Crystal & Symmetry & Case & Functional & Remark & Result & experiment \\
\hline
cubic BeLa$_{3}$PS$_{4}$ & P$\bar{4}$3m & (001)-plane biaxial strain: -2% & GGA-PBEsol & - & energy relative to the unstrained cell 6.150 meV/atom; mean in-plane stress, positive in tension -1.974 GPa & - \\
hexagonal barium magnesium sulfide Ba$_{2}$MgS$_{3}$ & P$\bar{6}$ & - & SevenNet-0 (machine-learned potential) & - & elastic constant C44 10.30 GPa; Poisson's ratio (Hill average) 0.303; longitudinal speed of sound in a polycrystal 4.203 km/s; transverse speed of sound in a polycrystal 2.235 km/s; elastic Debye temperature 219.4 K & - \\
monoclinic Pt$_{3}$PdGeSi$_{3}$ & Pm & - & PET-MAD-S 1.6 (machine-learned potential) & without LO-TO splitting & highest zone-center phonon 378 cm-1 & - \\
cubic intermetallic CdZn$_{2}$Sn & F$\bar{4}$3m & - & RPBE & - & calculated band gap 0.00 eV & - \\
tetragonal strontium titanium tin oxide Sr$_{2}$TiSnO$_{6}$ & P4/mmm & - & LAK & doubtful & electron effective mass 0.73 m_e & - \\
orthorhombic CrNbO$_{4}$ (chromium orthoniobate) & Cmmm & - & GGA-PBE & - & magnetic moment 0.50 μB/atom & - \\
hexagonal zirconium tungsten silicide ZrWSi & P$\bar{6}$2m & - & TPSS & doubtful: it includes the strain energy of another functional's geometry & formation energy -0.57 eV/atom & - \\
hexagonal ZnSe (zinc monoselenide) & P6$_{2}$22 & - & Stillinger-Weber (force field) & - & volume 21.7 Å³/atom & ZnSe (F-43m): volume = 22.76 Å³/atom (diffraction) \\
M-yttrium orthoniobate & - & -2.4% strain applied along the [100] axis & MACE-MPA-0+D3(BJ) (machine-learned potential) & - & volume 12.5 Å³/atom & unstrained YNbO4 (C2/c): volume = 12.36 Å³/atom (diffraction) \\
InTe (indium(II) telluride) & - & two-dimensional (2D) nanosheet & rSCAN & - & ionization potential 5.69 eV & - \\
monoclinic ordered InTe$_{0.375}$Se$_{0.375}$S$_{0.25}$ & Pm & - & r2SCAN+D3(BJ) & - & lattice constant a 7.081 Å; lattice constant b 4.104 Å; lattice constant c 17.16 Å; density 5.337 g/cm³; mean distance to the nearest neighbour 2.664 Å; β of the conventional cell 90.68 ° & - \\
orthorhombic ReSSe & Imm2 & - & GGA-PBE & doubtful: it includes the strain energy of another functional's geometry & formation energy -0.24 eV/atom & - \\